DFT results

crystal & symmetry & system & theory & remark & result & experimental value \\
\hline
CuAlSe2 & #38 & two-dimensional crystal, 1 layer & PBE & - & density of states within about 0.2 eV of the Fermi energy 0.200 states/eV per atom & - \\
ordered W0.5Mo0.5S2 & #187 & antimony incorporated on the molybdenum sublattice, 1 in 4 & LDA & doubtful: it includes the strain energy of another functional's geometry & energy of substitution 5.8 eV & - \\
Au2S3 & #43 & (010) face, 10.8 Å film & PBE+D3 & - & electron affinity (EA) 4.9 eV & - \\
Li2Ga2SiGe & #115 & - & r2SCAN & - & unit-cell parameter a 4.158 angstrom; c-axis lattice parameter 5.888 angstrom & - \\
FeB-type TiSi & #62 & neutral titanium interstitial, 32-atom cell & LDA & - & density of states within about 0.4 eV of the Fermi energy 0.527 states/eV per atom & - \\
YSc3In2N6 & #47 & - & PBEsol & - & bulk elastic modulus 192 GPa & - \\
SnGe2SeTe2 & #8 & (010) face, 8.3 Å film & HSE06@PBE & - & calculated bandgap energy 1.0 eV & - \\
InP & - & (110) face, 8.3 Å film & PBE & - & electron affinity (EA) 3.9 eV & electron affinity 4.38 eV (single crystal, (110) face, photoelectric threshold minus gap) \\
rock-salt PbSe & Fm-3m & neutral Pb vacancy, 32-atom cell & LAK & doubtful: the moment doesn't fit the electron count, so bands are partly filled on this k-mesh & total spin moment m_s of the cell 0.711 μ_B; largest atomic spin magnetic moment 0.038 μ_B & - \\
KNaTaNbO6 & F-43m & - & PBEsol & doubtful: it includes the strain energy of another functional's geometry & K2TaNbO6–Na2TaNbO6 mixing energy (Fm-3m endmembers as reference) 1.616 meV per atom & - \\
CaAg & #63 & (001) face, 13.7 Å film & r2SCAN & - & surface formation energy 0.7 J/m^2 & - \\
ordered In0.5Ga0.5N & #156 & phosphorus incorporated on the nitrogen sublattice (site 3 of 6), 1 in 18 & PW91 & doubtful: it includes the strain energy of another functional's geometry & energy of substitution 0.6 eV & - \\
Bi2Sb2SeTe5 & C2/m & sheet, 2 layers & r²SCAN+rVV10 & - & electron affinity (EA) 4.4 eV & - \\
MgCu4Sn & F-43m & neutral H interstitial, 24-atom cell & LDA & - & density of states within about 0.4 eV of the Fermi energy 0.161 states/eV per atom & - \\
Ti2WVO8 & #8 & - & PBEsol & - & density 5.263 g/cm3; mean nearest-neighbor separation 1.864 angstrom; unit-cell parameter a 12.17 angstrom; length of lattice vector b 3.815 angstrom; c-axis lattice parameter 6.521 angstrom; lattice angle β of the conventional cell 107.1 ° & - \\
WS2 & #194 & two-dimensional crystal, 5 layers & HSE03 & - & electron affinity (EA) 4.0 eV & WS2 (R3m): electron affinity 3.62 eV (film, 1 layer, inverse photoemission with UPS) \\
MnBi & P63/mmc & (10-10) surface, 3.7 Å film & PBE & - & work function φ 4.1 eV & - \\
Co3Pd & Pm-3m & - & PBEsol & - & volume 12 Å³/atom & - \\
beta-GaS & P63/mmc & sheet, 3 layers & PBE+D3(BJ) & - & cleavage energy 0.3 J/m^2 & - \\
KBi4O6I & #191 & - & SevenNet-0 (machine-learned potential) & - & volume 27 Å³/atom & - \\
ordered Sc0.75In0.25N & #139 & - & HSE03 & - & calculated bandgap energy 1.4 eV & - \\
calcite-type ScBO3 & - & silicon incorporated on the boron sublattice, 1 in 8 & PBEsol & - & calculated maximum gap around the Fermi energy 2.981 eV; calculated energy separation between the highest filled and lowest empty states 0.705 eV & - \\
RuTe2 & Pa-3 & - & r2SCAN & - & volume 22 Å³/atom & volume 21.75 Å³/atom (diffraction) \\
InGaSSe & - & arsenic incorporated on the selenium sublattice in a sheet, 1 in 9 & PBE & doubtful & work function φ 5.7 eV & - \\
rock-salt HfC & Fm-3m & (110) surface, 11.3 Å film & LDA & - & work function φ 4.0 eV & HfC (Fm-3m): work function 4 eV \\
Mg4AlSb & R-3m & (11-20) surface, 7.0 Å film & PBEsol & - & density of states within about 0.2 eV of the Fermi energy 0.461 states/eV per atom & - \\
4H-CdI2 & - & two-dimensional crystal, 1 layer & PBEsol+D3(BJ) & - & electron effective mass m* 0.47 m_e & - \\
ScTaC2 & #166 & sulfur incorporated on the carbon sublattice, 1 in 14 & PBEsol & - & unit-cell parameter a 3.202 angstrom; c-axis lattice parameter 15.92 angstrom; mean dopant–neighbour distance over the 6 closest atoms 2.424 angstrom; change in cell volume per atom 3.054 % & - \\
α-GeSe & Pnma & sheet, 1 layer & LDA & - & ionization energy 4.4 eV & GeSe (orthorhombic layered, Pnma): ionisation energy 5.48 eV (XPS) \\
Al3Ni2 & #166 & - & EAM (force field) & - & volume 13 Å³/atom & - \\
Ta3Ge2Si4 & #21 & - & PET-OMat-S (machine-learned potential) & - & bulk elastic modulus 170 GPa & - \\
tetragonal CsO2 & - & - & MACE-MPA-0 (machine-learned potential) & - & volume 24 Å³/atom & volume 24.55 Å³/atom (diffraction) \\